{"formula": "GaSe", "case": "sheet, +1% uniaxial strain along a shortest lattice vector", "xc": "LDA", "remark": "without LO-TO splitting", "highest Γ-point phonon frequency [cm⁻¹]": 315}
{"formula": "Al₂BN₃", "case": "nanosheet, in-plane strain: +2%, biaxial", "xc": "PBEsol", "lowest zone-center optical phonon frequency (negative if imaginary) [cm⁻¹]": 217.2}
{"formula": "ScIn₂Ga₃N₆", "sg": "P31m, trigonal", "xc": "MACE-MPA-0 (machine-learned potential)", "G_VRH [GPa]": 54.02, "Young's modulus E in the Hill approximation [GPa]": 139.7, "C11 [GPa]": 181.2, "C12 [GPa]": 69.71, "C13 [GPa]": 67.15, "C33 [GPa]": 253.9}
{"formula": "cinnabar (mercury sulfide)", "xc": "r²SCAN+D3(BJ)", "m_h* (harmonic average over directions) [m_0]": 1.004}
{"formula": "FeNiS4", "sg": "P2/m", "case": "+1% uniaxial strain along [100], other dimensions held", "xc": "PBE", "N(E) within ~0.2 eV of E_F [states/eV per atom]": 0.553}
{"formula": "Zn₂PbSn", "sg": "Pm, monoclinic", "case": "+2% biaxial strain parallel to (001), zero out-of-plane strain", "xc": "PBEsol", "N(E) within ~0.2 eV of E_F [states/eV per atom]": 0.422, "mean magnitude of the group velocity on the Fermi surface [10⁵ m/s]": 10.61}
{"formula": "In₃P₂As", "sg": "Cm, monoclinic", "xc": "r2SCAN", "formation energy [eV/atom]": -0.37}
{"formula": "NbMn₂", "sg": "P6₃/mmc, hexagonal", "xc": "r2SCAN", "remark": "doubtful: it includes the strain energy of another functional's geometry", "formation energy [eV/atom]": 0.16, "lab value": "formation enthalpy = -45.04 kJ/mol (C14 Laves, MgZn2-type, 298 K, drop isoperibolic calorimetry in Ni bath)"}
{"formula": "C₂Ge₅Si₅", "sg": "Pm, monoclinic", "xc": "GFN1-xTB (tight binding)", "remark": "doubtful: it relaxed to a cell whose proportions differ from the given one's by over 8%", "lowest zone-center optical phonon frequency (negative if imaginary) [cm⁻¹]": 49.29}
{"formula": "CdSnO₂", "sg": "P4/nmm, tetragonal", "xc": "vdW-DF-cx", "cell volume per atom [Å³ per atom]": 16.1}
{"formula": "PdNi₃Si₄", "sg": "Pm, monoclinic", "case": "+2.4% strain along [001], no Poisson relaxation", "xc": "PBE", "calculated energy gap [eV]": 0.00}
{"formula": "Pd₃CuSn₄", "sg": "P3̄m1, trigonal", "case": "using the Au₃CuSn₄ cell parameters", "xc": "PBEsol", "calculated energy gap [eV]": 0.00}